| formula | symmetry | case | expt. | theory | remark | result |
|---|---|---|---|---|---|---|
| zinc metasilicate (ZnSiO3) | Ibam, orthorhombic | nickel-for-silicon substitution (NiSi), sublattice concentration 1/8 | - | r²SCAN | - | net spin magnetic moment per cell 4 μ_B; largest local spin magnetic moment μ_spin 2.080 μ_B |
| InCuCa | P-62m, hexagonal | - | - | GGA-PBEsol | without LO-TO splitting | highest Γ-point phonon frequency 188 1/cm |
| teepleite (Na2H4BO4Cl) | - | fluorine-for-chlorine substitution (FCl), sublattice concentration 1/4 | - | r²SCAN | - | ΔE_sub -1.26 eV |
| potassium bisulfide (KHS) | Cmcm, orthorhombic | arsenic-for-sulfur substitution (AsS), sublattice concentration 1/8 | - | PBEsol+D3(BJ) | - | net spin magnetic moment per cell 1 μ_B; largest local spin magnetic moment μ_spin 0.356 μ_B |
| VSe5 | Cmcm, orthorhombic | two-dimensional crystal, 2L | - | PBEsol+DMFT | - | largest long-lived d-shell local moment in the paramagnetic state 1.236 μ_B; maximum instantaneous local moment of a d shell 1.982 μ_B |
| GaAlNi8Y4Ge6 | I-42m, tetragonal | - | - | N12 | - | density of states within about 0.4 eV of the Fermi energy 0.607 states/eV per atom |
| lutetium orthophosphate (LuPO4) | I4_1/a, tetragonal | magnesium-for-lutetium substitution (MgLu), sublattice concentration 1/4 | - | GGA-PBEsol | - | net spin magnetic moment per cell 1 μ_B; largest local spin magnetic moment μ_spin 0.075 μ_B |
| LiMgInO3 | Imm2 | - | - | SevenNet-0+D3(BJ) (machine-learned potential) | - | VRH shear modulus G 71.12 GPa; modulus of elasticity (Hill average) 179.9 GPa; polycrystalline Poisson's ratio ν (Hill average) 0.265; polycrystalline longitudinal elastic wave velocity v_l 6.523 km/s; S-wave velocity of the polycrystalline material 3.691 km/s; θ_D from elastic constants 561.9 K |
| WHfSi | Pnma, orthorhombic | tin-for-silicon substitution (SnSi), sublattice concentration 1/8 | - | r²SCAN | - | ΔE_sub 2.31 eV |
| Al6Ni3Pt2Ir | P4mm, tetragonal | - | - | HSE | doubtful: a reported test of magnetic order or of stability may not show what is said of it | density of states within about 0.4 eV of the Fermi energy 0.282 states/eV per atom |
| HfZrCoAs | P21/m | (001) surface, 14.0 Å film | - | mBEEF | doubtful: it includes the strain energy of another functional's geometry | surface energy γ 1.75 J m⁻² |
| Al15AgNi2Co3 | Cm, monoclinic | - | - | optB88-vdW | - | density of states within about 0.4 eV of the Fermi energy 0.465 states/eV per atom; spin polarisation in the vicinity of the Fermi level -9.20 %; largest local spin magnetic moment μ_spin 0.468 μ_B |
| CoFeMn2 | I4/mmm, tetragonal | rhenium-for-manganese substitution (ReMn), sublattice concentration 1/16 | - | GGA-PBEsol | doubtful | density of states within about 0.4 eV of the Fermi energy 0.991 states/eV per atom; spin polarisation in the vicinity of the Fermi level -6.80 %; net spin magnetic moment per cell 1.876 μ_B; largest local spin magnetic moment μ_spin 2.028 μ_B |
| Sr5Ge3 | I4/mcm | - | a = 8.134, c = 15.771 Å (298 K, diffraction) | r²SCAN | - | cell length a 8.153 Å; c-axis length 15.82 Å |
| ZnRu2V | Fm-3m, cubic | - | - | r²SCAN | - | formation enthalpy -0.29 eV per atom |
| In4CuPt2 | R-3m, rhombohedral | (11-20) slab, film thickness 8.6 Å | - | r²SCAN+SOC | - | computed band gap 0.00 eV |
| Rb2CoF6 | Fm-3m | - | - | WC | doubtful: the run may have ended in a false, metastable or unconverged electronic or spin state | largest local spin magnetic moment μ_spin 3.229 μ_B |
| Bi4PdRh | P4/mmm, tetragonal | (101) slab, film thickness 7.7 Å | - | r²SCAN+SOC | - | E_vac − E_F 4.15 eV |
| Sn3SeTe2 | P-3m1, trigonal | phosphorus-for-selenium substitution (PSe), sublattice concentration 1/4 | - | TPSS | doubtful: it includes the strain energy of another functional's geometry | ΔE_sub 1.08 eV |
| MoTa2Zr2C5 | Imm2, orthorhombic | (010) slab, film thickness 9.0 Å | - | HSE | - | computed band gap 0.00 eV |
| SrY2O4 | Cmcm | - | - | GGA-PBEsol | - | effective mass of electrons 0.71 m_e |
| CsKH2Br4 | I422 | - | - | SCAN | - | formation enthalpy -1.24 eV per atom |
| HfZrS2Se2 | Pm | sheet, 1 layer | - | HISS | doubtful | effective mass of electrons 0.44 m_e |
| Fe4SeS5 | C2, monoclinic | - | - | v2-sregTM | - | density of states within about 0.4 eV of the Fermi energy 0.675 states/eV per atom |
| Sn2Ni5Pt | I4/mmm, tetragonal | - | - | SOGGA | - | density of states within about 0.4 eV of the Fermi energy 0.771 states/eV per atom |
| CuPS3 | P4_2/mnm, tetragonal | tin-for-phosphorus substitution (SnP), sublattice concentration 1/8 | - | r²SCAN | - | ΔE_sub 0.13 eV |
| CuSrBaGe | R3m, rhombohedral | (11-20) slab, film thickness 8.6 Å | - | EV93 | - | E_vac − E_F 2.30 eV |
| Ta4VTiHf2Ge4 | Amm2, orthorhombic | - | - | BEEF-vdW | doubtful: the cell and its end members may not have kept one structure | energy of mixing ΔE_mix (reference states: HfTiTa2Ge2 and HfVTa2Ge2, both in space group I4mm) -1.308 meV/atom |
| NiCo2VSi5 | P3m1, trigonal | - | - | GGA-PBEsol | - | density of states within about 0.4 eV of the Fermi energy 0.312 states/eV per atom |
| α-Ta2C | P-3m1 | Ga substituting for Ta, 8.33% Ga | - | r²SCAN | - | cell length a 3.103 Å; c-axis length 4.953 Å; average distance from the dopant site to its 3 nearest neighbors 2.439 Å; relative change in mean atomic volume -0.293 % |
| PdRh2Ru | R-3m, rhombohedral | - | - | GGA-PBEsol | - | θ_D from elastic constants 471.4 K |
| PdCo7Si2Ge2 | Pm | neutral Ge vacancy (site 2 of 2), 24-atom cell | - | DFT-LDA | - | density of states within about 0.4 eV of the Fermi energy 1.174 states/eV per atom; spin polarisation in the vicinity of the Fermi level -33.94 %; net spin magnetic moment per cell 8.994 μ_B; largest local spin magnetic moment μ_spin 1.025 μ_B |